Crystal; Space group; Case; Theory; Remark; Result; experiment
Sb3InS3Se3; R3m; -; r²SCAN+D4; doubtful: it includes the strain energy of another functional's geometry; enthalpy of formation -0.4 eV atom⁻¹; -
Bi2RuFeO6; C2/m; at 4.5 GPa; PBEsol; -; total magnetic moment per atom 0.4 Bohr magnetons per atom; -
VReTe4; P-6m2; at 0.5 gigapascals; HSEsol; -; largest on-site spin moment 1.781 μ_B; -
WCrN; P4/nmm; -; rSCAN; -; calculated Eg 0.0 eV; -
Sn2Si3; R3m; on the lattice of Ge2Si3; PBE; -; "mean nearest-neighbour (NN) spacing 2.388 Å; mean Sn-site bond distance (CN = 4) 2.441 Å"; -
GeSi2; Cm; at 4 gigapascals; GFN1-xTB (tight binding); -; calculated smallest valence-to-conduction band gap at the same k-point 0.405 eV; -
Au2Ga2Se3Te; P3m1; -; LDA; -; average DOS within approximately ±0.2 eV of the Fermi level 0.659 states/eV per atom; -
Mn3Cu3ZnAl5; P4mm; -; PBEsol; -; "average DOS within approximately ±0.4 eV of the Fermi level 0.448 states/eV per atom; electron spin polarization in an energy window around EF -20.83 %; largest on-site spin moment 2.298 μ_B"; -
La2PtAlGe2; Imm2; -; PET-OMAD-S (machine-learned potential); -; volume 23 A^3/atom; -
tungstia; P-421m; biaxial ε∥ = -1%, (001) plane; PBE; -; volume 14 A^3/atom; unstrained WO3 (P21/c): volume 13.24 Å³/atom (diffraction)
HfWTi2Si4; Pm; -; r2SCAN; -; average DOS within approximately ±0.2 eV of the Fermi level 0.479 states/eV per atom; -
LaTaO4; Cmmm; -; r2SCAN; -; volume 15 A^3/atom; LaTaO4 (Cmc21): volume 13.72 Å³/atom (diffraction)
CoNiCuAl3; Pm; biaxial ε∥ = -2.25%, (010) plane; MACE-MPA-0 (machine-learned potential); -; "ΔE vs. the undeformed cell 6.607 meV/atom; average in-plane stress (σxx + σyy)/2 (tensile > 0) -3.687 GPa"; -
CuAl3; Pm-3m; -; PBE; -; "mass per unit volume 3.939 g/cm³; mean nearest-neighbour (NN) spacing 2.782 Å; cell length a 3.934 Å; shortest distance between copper and a neighbouring atom 2.782 Å"; -
Zr3Sn3N8; Imm2; -; r2SCAN; -; average electron effective mass 0.23 m₀; -
Zr2SiGeO8; Pmmm; -1.5% biaxial strain in the (010) plane; rigid-ion Morse (force field); -; "ΔE vs. the undeformed cell 10.86 meV/atom; average in-plane stress (σxx + σyy)/2 (tensile > 0) -10.93 GPa"; -
ZrSi3; I4/mmm; -; PBE; -; calculated Eg 0.0 eV; -
TiMo3Co8; P-4m2; -; PET-OMat-S (machine-learned potential); -; lowest ω_opt(Γ) (< 0 if imaginary) -45.66 cm^-1; -
BaCoCO2; P4/mmm; lattice fixed to that of SrCoCO2; PBEsol; -; "average DOS within approximately ±0.2 eV of the Fermi level 0.706 states/eV per atom; electron spin polarization in an energy window around EF -39.91 %; largest on-site spin moment 0.695 μ_B"; -
RbFeB3O6; P-1; -; PBE+U; -; "cell length a 7.129 Å; lattice parameter b 7.131 Å; c-axis lattice parameter 7.312 Å"; -
MnNi3Al2; P4/mmm; -; PBEsol; -; enthalpy of formation -0.4 eV atom⁻¹; -
InFeO3; R32; -; PBE; -; "cell length a 5.341 Å; c-axis lattice parameter 14.27 Å; mass per unit volume 6.179 g/cm³; mean nearest-neighbour (NN) spacing 2.049 Å; smallest first-neighbour distance of iron 1.990 Å; longest center-to-vertex distance in the Fe coordination polyhedron 2.146 Å"; -
Zn2GaAl3O8; Cm; -; SevenNet-l3i5 (machine-learned potential); -; compression modulus 183 GPa; -
BaZrO2Se; P4/mmm; -; PBE; -; enthalpy of formation -2.5 eV atom⁻¹; -
Ge5SnN8; I-4; -; LDA; -; average electron effective mass 0.20 m₀; -
zinc-blende carborundum; -; biaxial ε∥ = -2%, (111) plane; PBE; -; volume 10 A^3/atom; unstrained SiC (F-43m): volume 10.35 Å³/atom (diffraction)
HfTe2; P-3m1; -; PBE+D3(BJ); -; "average DOS within approximately ±0.2 eV of the Fermi level 0.301 states/eV per atom; average Fermi velocity 5.071 10⁵ m/s"; -
In2Ga3AlN6; P3m1; -; PBEsol; -; "cell length a 3.279 Å; c-axis lattice parameter 16.15 Å; mass per unit volume 6.069 g/cm³; mean nearest-neighbour (NN) spacing 1.973 Å"; -
SrCaNCl; R3m; +1.2% biaxial strain in the (0001) plane; PBE; -; "cell length a 3.829 Å; c-axis lattice parameter 20.53 Å; mass per unit volume 3.386 g/cm³; mean nearest-neighbour (NN) spacing 2.661 Å; smallest first-neighbour distance of nitrogen 2.514 Å; longest center-to-vertex distance in the N coordination polyhedron 2.599 Å"; -
gallium monotelluride; -; nanosheet, uniaxial strain εyy = +1.5%, y in-plane and ⊥ shortest lattice vector; PW91; -; ionization potential (IP) 5.4 eV; -
ZrTa4C5; C2/m; -; PBE; -; average DOS within approximately ±0.2 eV of the Fermi level 0.287 states/eV per atom; -
strontium aluminum tantalate; P4/mmm; -; PW91; -; enthalpy of formation -3.2 eV atom⁻¹; -